Relaxed structures from a DFT study of cubic SrTiO3 (Pm-3m) with H on 1.23% of the O sites (6.2×10²⁰ cm⁻³); periodic array of neutral dopants, at the undoped r2SCAN lattice

They can include metastable forms, forms that only their symmetry keeps from distorting, and reference structures, such as a clean host or a free molecule. Many lattices were held, and may come from another functional.

A doped cell (1 H, 80 O, 27 Sr and 27 Ti atoms), relaxed in r2SCAN on the undoped crystal's lattice:
135
Lattice="11.72 0 0 0 11.72 0 0 0 11.72" pbc="T T T"
O 1.853 1.953 0.024
O 5.86 1.953 0.016
O 9.867 1.953 0.024
O 1.956 5.856 0.002
O 5.86 5.857 0.001
O 9.764 5.856 0.002
O 1.956 9.771 0.002
O 5.86 9.769 0.001
O 9.764 9.771 0.002
O 1.853 0.024 1.953
O 5.86 0.016 1.953
O 9.867 0.024 1.953
H 0 1.953 1.953
Ti 2.021 1.953 1.953
O 3.883 1.953 1.953
Ti 5.86 1.953 1.953
O 7.837 1.953 1.953
Ti 9.699 1.953 1.953
O 1.853 3.883 1.953
O 5.86 3.89 1.953
O 9.867 3.883 1.953
O 3.903 5.808 1.953
O 7.817 5.808 1.953
O 0 5.928 1.953
Ti 1.948 5.866 1.953
Ti 5.86 5.853 1.953
Ti 9.772 5.866 1.953
O 2.008 7.813 1.953
O 5.86 7.813 1.953
O 9.712 7.813 1.953
O 0 9.699 1.953
Ti 1.948 9.761 1.953
O 3.903 9.819 1.953
Ti 5.86 9.774 1.953
O 7.817 9.819 1.953
Ti 9.772 9.761 1.953
O 1.853 1.953 3.883
O 5.86 1.953 3.89
O 9.867 1.953 3.883
Sr 0 3.935 3.935
Sr 3.913 3.93 3.93
Sr 7.807 3.93 3.93
O 1.956 5.856 3.905
O 5.86 5.857 3.905
O 9.764 5.856 3.905
Sr 0 7.813 3.912
Sr 3.908 7.813 3.908
Sr 7.812 7.813 3.908
O 1.956 9.771 3.905
O 5.86 9.769 3.905
O 9.764 9.771 3.905
Sr 0 11.692 3.935
Sr 3.913 11.697 3.93
Sr 7.807 11.697 3.93
O 3.903 1.953 5.808
O 7.817 1.953 5.808
O 1.956 0.002 5.856
O 5.86 0.001 5.857
O 9.764 0.002 5.856
O 0 1.953 5.928
Ti 1.948 1.953 5.866
Ti 5.86 1.953 5.853
Ti 9.772 1.953 5.866
O 1.956 3.905 5.856
O 5.86 3.905 5.857
O 9.764 3.905 5.856
O 0 5.857 5.857
Ti 1.955 5.862 5.862
O 3.908 5.859 5.859
Ti 5.86 5.864 5.864
O 7.812 5.859 5.859
Ti 9.765 5.862 5.862
O 1.954 7.813 5.858
O 5.86 7.813 5.86
O 9.766 7.813 5.858
O 0 9.77 5.857
Ti 1.955 9.764 5.862
O 3.908 9.767 5.859
Ti 5.86 9.763 5.864
O 7.812 9.767 5.859
Ti 9.765 9.764 5.862
O 2.008 1.953 7.813
O 5.86 1.953 7.813
O 9.712 1.953 7.813
Sr 0 3.912 7.813
Sr 3.908 3.908 7.813
Sr 7.812 3.908 7.813
O 1.954 5.858 7.813
O 5.86 5.86 7.813
O 9.766 5.858 7.813
Sr 0 7.813 7.813
Sr 3.906 7.813 7.813
Sr 7.814 7.813 7.813
O 1.954 9.769 7.813
O 5.86 9.767 7.813
O 9.766 9.769 7.813
Sr 0 11.715 7.813
Sr 3.908 11.718 7.813
Sr 7.812 11.718 7.813
O 0 1.953 9.699
O 1.956 0.002 9.771
O 5.86 0.001 9.769
O 9.764 0.002 9.771
Ti 1.948 1.953 9.761
O 3.903 1.953 9.819
Ti 5.86 1.953 9.774
O 7.817 1.953 9.819
Ti 9.772 1.953 9.761
O 1.956 3.905 9.771
O 5.86 3.905 9.769
O 9.764 3.905 9.771
O 0 5.857 9.77
Ti 1.955 5.862 9.764
O 3.908 5.859 9.767
Ti 5.86 5.864 9.763
O 7.812 5.859 9.767
Ti 9.765 5.862 9.764
O 1.954 7.813 9.769
O 5.86 7.813 9.767
O 9.766 7.813 9.769
O 0 9.77 9.77
Ti 1.955 9.764 9.764
O 3.908 9.767 9.767
Ti 5.86 9.763 9.763
O 7.812 9.767 9.767
Ti 9.765 9.764 9.764
Sr 0 3.935 11.692
Sr 3.913 3.93 11.697
Sr 7.807 3.93 11.697
Sr 0 7.813 11.715
Sr 3.908 7.813 11.718
Sr 7.812 7.813 11.718
Sr 0 11.692 11.692
Sr 3.913 11.697 11.697
Sr 7.807 11.697 11.697
